DFT results

According to DFT-PBE, cubic Mg2Ge (at a pressure of 4.5 GPa) has a polycrystalline shear modulus in the Voigt-Reuss-Hill approximation of 48.58 GPa, an isotropic Young's modulus in the Voigt–Reuss–Hill (VRH) scheme of 117.9 GPa, an elastic modulus C11 of 132.5 GPa, an elastic modulus C12 of 36.66 GPa, an elastic modulus C44 of 49.02 GPa and a Poisson's ratio (Voigt–Reuss–Hill average) of 0.214. Experiment gives Mg2Ge (Fm-3m) at ambient pressure a shear modulus of 46.9 GPa (single crystal, isotropic average of measured single-crystal elastic constants), a C11 of 117.9 GPa, a C12 of 23 GPa and a C44 of 46.5 GPa (sound velocities).